DFT results

Calculations on InAlPSb [#11] with HSE yield an average volume per atom of 23 A^3/atom.

Calculations on Sr₂SeI₂ [#164] with HSE06+BSE yield a reflectance at 589 nm of 15.45 % and a refractive index n (λ = 589 nm) of 2.295.

With LAK, we obtain for TiRh₅ [#65] a computed band gap of 0.0 eV.

Calculations on CoCd [#191] (collinear up-up-down state) with PBEsol+SOC (remark: doubtful) yield a N(E) within ~0.2 eV of EF of 1.534 states/eV per atom.

Calculations on TeO3 [R-3c] (-2.4% uniaxial strain along [0001], other dimensions held) with TPSSh yield a computed band gap of 2.8 eV. Experiment gives unstrained TeO3 (R-3c) an optical gap of 3.1 eV (at an unstated temperature, by diffuse reflectance).

With r²SCAN, we obtain for BaCaCdSb2 [Cmc21] (+2% uniaxial strain along [100]) a computed band gap of 0.5 eV.

With GGA-PBEsol, we obtain for rhombohedral double perovskite Ba₂BiTaO₆ (uniaxial strain ε = -2.4% along [112̄0]) (remark: doubtful: the cells may differ in a second way, such as a distortion that only some of them made, so their differences needn't come from the stated change) a computed smallest valence-to-conduction band gap at the same k-point of 2.386 eV. Experimentally, Ba2BiTaO6 (R-3) has a band gap of 3.2 eV (film, 40 nm, optical absorption).

Calculations on Mg₄PdHg₂ [#166] with MACE-MPA-0 (machine-learned potential) yield a VRH shear modulus G of 19.40 GPa, a polycrystalline Young's modulus (Hill) of 51.17 GPa, an elastic modulus C11 of 80.35 GPa, an elastic modulus C12 of 39.03 GPa, an elastic modulus C13 of 24.43 GPa and an elastic modulus C33 of 87.50 GPa.